DFT results

## rhombohedral PbZnSeTe in R3m
PET-OMat-S (machine-learned potential) results
remark: without LO-TO splitting
highest phonon wavenumber at q = 0 (without LO–TO splitting): 161 cm-1

## TaWC in P3m1
PET-OMAD-S (machine-learned potential) results
remark: without LO-TO splitting
highest phonon wavenumber at q = 0 (without LO–TO splitting): 669 cm-1

## GaN, under biaxial strain of -1.5% in the (112̄0) plane
Stillinger-Weber (force field) results
remark: without LO-TO splitting
highest phonon wavenumber at q = 0 (without LO–TO splitting): 882 cm-1
expt.: unstrained GaN (P63mc): highest zone-centre phonon = 692 cm⁻¹ (300 K, inelastic x-ray scattering)

## AlIn3Sb2As2 in Pm
PET-OMAD-S (machine-learned potential) results
remark: without LO-TO splitting
highest phonon wavenumber at q = 0 (without LO–TO splitting): 326 cm-1

## tetragonal ordered Sn₀.₀₆₂₅Ge₀.₀₆₂₅Si₀.₈₇₅ in P4̄2m
GFN1-xTB (tight binding) results
remark: without LO-TO splitting
highest phonon wavenumber at q = 0 (without LO–TO splitting): 461 cm-1

## orthorhombic SrPbTiSnO₆ in Pmm2
LDA results
remark: without LO-TO splitting
highest phonon wavenumber at q = 0 (without LO–TO splitting): 799 cm-1

## monoclinic ordered AlP₀.₂₅As₀.₅Sb₀.₂₅ in Cm
PBEsol results
remark: without LO-TO splitting
highest phonon wavenumber at q = 0 (without LO–TO splitting): 410 cm-1

## tetragonal PtNiAl₂ in P4/mmm, [010]–[001] shear strain: +3.38%
optB88-vdW results
remark: without LO-TO splitting
highest phonon wavenumber at q = 0 (without LO–TO splitting): 373 cm-1

## wurtzite SnC
PBE results
remark: without LO-TO splitting
highest phonon wavenumber at q = 0 (without LO–TO splitting): 615 cm-1

## trigonal TiPd₆Ge₃Si₃ in P3m1
MACE-MPA-0 (machine-learned potential) results
remark: not the ground state; without LO-TO splitting
highest phonon wavenumber at q = 0 (without LO–TO splitting): 377 cm-1

## Pd2GaAl3 in Fmm2
PET-OMat-S (machine-learned potential) results
remark: without LO-TO splitting
highest phonon wavenumber at q = 0 (without LO–TO splitting): 305 cm-1

## GeHf2O6 in C222
PBE results
remark: without LO-TO splitting
highest phonon wavenumber at q = 0 (without LO–TO splitting): 953 cm-1

## In2GaP3 in P3m1
PBEsol results
remark: without LO-TO splitting
highest phonon wavenumber at q = 0 (without LO–TO splitting): 357 cm-1

## tetragonal ordered Ge₀.₉Si₀.₁ in I4̄m2
PET-OMAD-S (machine-learned potential) results
remark: without LO-TO splitting
highest phonon wavenumber at q = 0 (without LO–TO splitting): 380 cm-1

## tetragonal ordered Sc₀.₇₅In₀.₂₅N in P4/mmm, uniaxially strained by -2% along [100]
PBEsol results
remark: without LO-TO splitting
highest phonon wavenumber at q = 0 (without LO–TO splitting): 604 cm-1

## trigonal TiSi₃O₈ in P3
PBE results
remark: without LO-TO splitting
highest phonon wavenumber at q = 0 (without LO–TO splitting): 1192 cm-1

## beta-Sn₃N₄
revPBE+D3(BJ) results
remark: without LO-TO splitting
highest phonon wavenumber at q = 0 (without LO–TO splitting): 756 cm-1

## monoclinic ZrPdS₄ in P2/m, under biaxial strain of -1.2% in the (100) plane
rVV10 results
remark: without LO-TO splitting
highest phonon wavenumber at q = 0 (without LO–TO splitting): 326 cm-1

## orthorhombic ordered Sn₀.₅Si₀.₅O₂ in Cmmm
PBEsol results
remark: without LO-TO splitting
highest phonon wavenumber at q = 0 (without LO–TO splitting): 826 cm-1

## tetragonal ScCu₂ in I4/mmm, under biaxial strain of +1.6% in the (001) plane
r2SCAN results
remark: without LO-TO splitting
highest phonon wavenumber at q = 0 (without LO–TO splitting): 266 cm-1

## tetragonal NaZnP in P4/nmm
PBEsol results
remark: without LO-TO splitting
highest phonon wavenumber at q = 0 (without LO–TO splitting): 296 cm-1

## rhombohedral InSe, -3% axial strain along [0001] at fixed cross-section
PBE+D3(BJ) results
remark: without LO-TO splitting
highest phonon wavenumber at q = 0 (without LO–TO splitting): 225 cm-1
expt.: unstrained InSe (γ (3R), R3m): highest zone-centre phonon = 225 cm⁻¹ (single crystal, A1 nonpolar mode, Raman scattering)

## orthorhombic ZnSnPSb in I2₁2₁2₁
PBEsol results
remark: without LO-TO splitting
highest phonon wavenumber at q = 0 (without LO–TO splitting): 300 cm-1

## rhombohedral ScGaAl₂O₆ in R3, under biaxial strain of +3% in the (0001) plane
CHGNet 0.3.0 (machine-learned potential) results
remark: without LO-TO splitting
highest phonon wavenumber at q = 0 (without LO–TO splitting): 664 cm-1

## cubic C in Fd3̄m, uniaxially strained by -1% along [001]
PBE results
remark: without LO-TO splitting
highest phonon wavenumber at q = 0 (without LO–TO splitting): 1309 cm-1
expt.: unstrained C (diamond, Fd-3m): highest zone-centre phonon = 1332 cm⁻¹ (single crystal, T2g, Raman)

## HgCdSeTe in P3m1
LDA results
remark: without LO-TO splitting
highest phonon wavenumber at q = 0 (without LO–TO splitting): 181 cm-1

## rhombohedral ordered AlAs₀.₅Sb₀.₅ in R3m
LDA results
remark: without LO-TO splitting
highest phonon wavenumber at q = 0 (without LO–TO splitting): 364 cm-1

## tetragonal ZrSiTe in P4/nmm, +1% equibiaxial strain in (100), other strain components zero
PBE+D3(BJ) results
remark: without LO-TO splitting
highest phonon wavenumber at q = 0 (without LO–TO splitting): 336 cm-1

## tetragonal ordered KTa₀.₅Nb₀.₅O₃ in P4/mmm, uniaxially strained by +4.5% along [100]
r2SCAN+SOC results
remark: without LO-TO splitting
highest phonon wavenumber at q = 0 (without LO–TO splitting): 844 cm-1

## chalcopyrite CuGaSe2 in I-42d, at 4 GPa
PBEsol results
remark: without LO-TO splitting
highest phonon wavenumber at q = 0 (without LO–TO splitting): 264 cm-1
expt.: CuGaSe2 (I-42d) at ambient pressure: highest zone-centre phonon = 257 cm⁻¹ (polarised infrared reflectivity)

## tetragonal NbP in I4₁md, at a pressure of 2 GPa
PBE results
remark: without LO-TO splitting
highest phonon wavenumber at q = 0 (without LO–TO splitting): 386 cm-1
expt.: NbP (I41md) at ambient pressure: highest zone-centre phonon = 391 cm⁻¹ (single crystal, Raman at room temperature)

## tetragonal ordered Sn₀.₁Si₀.₄Ge₀.₅ in I4̄m2
GFN1-xTB (tight binding) results
remark: without LO-TO splitting
highest phonon wavenumber at q = 0 (without LO–TO splitting): 344 cm-1